Ti3GeO8 (No. 38) / r²SCAN, for one domain at 0 K / absolute value of the piezoelectric charge constant d33 along the c axis 16.4 pC/N
Al2ZnLi3 (No. 11) / r2SCAN / calculated band gap 0.00 eV
Co3YB2 (No. 191) / r2SCAN / atomic volume 10.8 Å³/atom; vs experiment: volume 11.01 Å³/atom (diffraction)
InRuSc2 (No. 123) / r²SCAN, from the Fermi surface / mean plasma frequency 4.33 eV
double perovskite MoNiBa2O6 / r²SCAN+U with independent particles and r²SCAN+U's gap, where absorption reaches 1 per μm (remark: by direct transitions alone, 0.19 eV above the indirect gap) / photon energy at which the absorption coefficient reaches 1 μm⁻¹ 2.96 eV
GaFe (No. 123), (110)-oriented surface / r2SCAN / WF 4.50 eV
SrNb2O4 (Pbcm), temperature: 300, mass of: Sr, mass: 300.0 / Boltzmann equation in r²SCAN, with Sr's mass set to 300 / coherence fraction κC/(κP + κC) at room temperature from r2SCAN BTE calculations with one element's mass modified 1.41 % / relative weight of four-phonon processes in the scattering of heat-conducting phonons at room temperature after changing the mass of one atomic species (r2SCAN Boltzmann transport) 2.4 % / κ-weighted median phonon MFP at room temperature with mass substitution on one element (Boltzmann transport, r2SCAN meta-GGA) 33.4 nm / κL along a at room temperature (BTE, r2SCAN, one element's mass modified) 31.07 W m-1 K-1 / r2SCAN lattice thermal conductivity κ_lat in the b direction at room temperature from the Boltzmann transport equation with one element's mass altered 7.20 W m-1 K-1 / r²SCAN Boltzmann transport lattice thermal conductivity κ_lat along c at room temperature with an artificial mass for one element 29.23 W m-1 K-1
Pd7Se2 (No. 14) / r²SCAN+rVV10 / formation energy per atom -0.18 eV atom⁻¹
AlZnSbTe (No. 160), element: Zn / r²SCAN, harmonic / one-dimensional root-mean-square displacement of zinc at 298 K from r2SCAN 0.122 Å
HfN (No. 194) / r²SCAN, harmonic / maximum phonon frequency (r2SCAN) 594 cm⁻¹ / r2SCAN frequency of the softest cell-doubling mode (imaginary shown as negative) 53 cm⁻¹ / r2SCAN upper-to-lower edge frequency ratio of the lowest phonon band gap (1 if no gap) 2.079
BeSnP2 (I-42d) / r²SCAN+rVV10, harmonic / min ω_opt(Γ) (r2SCAN, < 0 if imaginary) 105 cm⁻¹ / r2SCAN wavenumber of the highest optical mode at Γ excluding the non-analytical term 578 cm⁻¹ / r2SCAN frequency of the softest cell-doubling mode (imaginary shown as negative) 75 cm⁻¹ / frequency of the most unstable phonon mode from r2SCAN (negative, or 0 if all modes are stable) 0 cm⁻¹ / maximum phonon frequency (r2SCAN) 599 cm⁻¹ / average phonon frequency (r2SCAN) 308 cm⁻¹
Ca3YMn3O15B4 (No. 6) / r²SCAN+U / ρ 3.80 g/cm³ / ΔE vs. competing phases 17 meV/atom